DFT results

When AgGaSe2 (I-42d) is measured, the C11 is 80.1 GPa (inelastic neutron scattering), the C12 is 51.6 GPa (inelastic neutron scattering) and the C13 is 52.6 GPa (inelastic neutron scattering). With AM05, we obtain for chalcopyrite AgGaSe2 (I-42d) a shear modulus of a randomly oriented polycrystal of 19.7 GPa, a Young's modulus (isotropic average) of 53.0 GPa, an isotropic Poisson ratio ν of 0.345, an elastic stiffness c11 of 76.1 GPa, an elastic stiffness c12 of 49.3 GPa and an elastic stiffness c13 of 48.2 GPa.

With HSEsol, we obtain for Ti2GaN (P63/mmc) a shear modulus of a randomly oriented polycrystal of 133 GPa, a Young's modulus (isotropic average) of 323 GPa, an isotropic Poisson ratio ν of 0.216, an elastic stiffness c11 of 367 GPa, an elastic stiffness c12 of 91.8 GPa and an elastic stiffness c13 of 114 GPa.